Cs3Au2I (cesium gold iodide) (Immm) | GGA-PBEsol (remark: doubtful) | hole mass (harmonic mean over directions) 0.991 m_e
Zr2GeSiO8 (I-4) | GGA-PBEsol | volume 10.1 Å³ per atom
Mg-Y-Rh compound MgY2Rh2 (Immm), at 3 GPa | r²SCAN | density of states within about 0.2 eV of the Fermi level 0.494 states/eV per atom
In2S2BrI (Cm) | HSE06+D3 | density 4.381 g/cm³ | mean distance to the nearest neighbour 2.529 Å | lattice constant a 14.69 Å | lattice constant b 4.069 Å | lattice constant c 7.448 Å | β of the conventional cell 121.5 °
ZnAlPSe (R3m), biaxially strained by +0.8% in the (0001) plane | PET-OMAD-S (machine-learned potential) | volume 21.5 Å³ per atom
CaLaCu2As2 (calcium lanthanum copper arsenide) (P-3m1) | r²SCAN | lowest optical phonon at the zone centre (negative if imaginary) 88.51 cm⁻¹
Mg5Ag (R32), on the lattice of Mg5In | r²SCAN | density of states within about 0.2 eV of the Fermi level 0.299 states/eV per atom | Drude plasma energy (mean over directions) 6.473 eV | Drude plasma energy (in the basal plane) 6.271 eV | Drude plasma energy (along c) 6.859 eV | resistivity times mean free path, ρλ (mean over directions) 13.41 10⁻¹⁶ Ω m² | resistivity times mean free path, ρλ (in the basal plane) 14.16 10⁻¹⁶ Ω m²
Hf-Mn-Au compound HfMnAu4 (C2/m) | HSE | theoretical band gap 0.00 eV
AgAl5 (P-1) | GGA-PBEsol | resistivity at 300 K 5.6 μΩ cm
TiS2 (P42/mnm) | vdW-DF3-opt2 | volume 19.3 Å³ per atom [experiment: TiS2 (C2/m): volume = 39.12 Å³/atom (diffraction)]
ZrIrGe (zirconium iridium germanide) (P-62m) | MACE-MPA-0 (machine-learned potential) | bulk modulus 199 GPa
CsRbSe (cesium rubidium selenide) (P4/nmm) | r²SCAN (remark: without LO-TO splitting) | highest zone-center phonon frequency 115 cm⁻¹
IBrCl2 (P-1), at 8 GPa | r²SCAN+D3(BJ) | volume 24.2 Å³ per atom
PtAg5 (P-62m) | r²SCAN | density of states within about 0.2 eV of the Fermi level 0.290 states/eV per atom | Drude plasma energy (mean over directions) 6.936 eV | Drude plasma energy (in the basal plane) 7.022 eV | Drude plasma energy (along c) 6.761 eV | resistivity times mean free path, ρλ (mean over directions) 10.97 10⁻¹⁶ Ω m² | resistivity times mean free path, ρλ (in the basal plane) 10.79 10⁻¹⁶ Ω m²
Mg2ZnCdSe4 (magnesium zinc cadmium selenide) (I-4) | MACE-MPA-0 (machine-learned potential) | lowest optical phonon at the zone centre (negative if imaginary) 59.63 cm⁻¹
AuMg2GaO4 (I-42m) | HSE | density 6.176 g/cm³ | mean distance to the nearest neighbour 1.946 Å | lattice constant a 4.815 Å | lattice constant c 8.796 Å | mean distance from the Au site to its 4 nearest neighbours 2.326 Å